We ran r²SCAN+D3(BJ) on black phosphorus (shear strain of +3% between the [100] and [001] directions) (remark: without LO-TO splitting) and found that its highest optical phonon frequency at Γ is 483 cm⁻¹. In the lab, unstrained P (orthorhombic A17 black phosphorus, Cmce) shows a highest zone-centre phonon of 467 cm⁻¹ (Raman).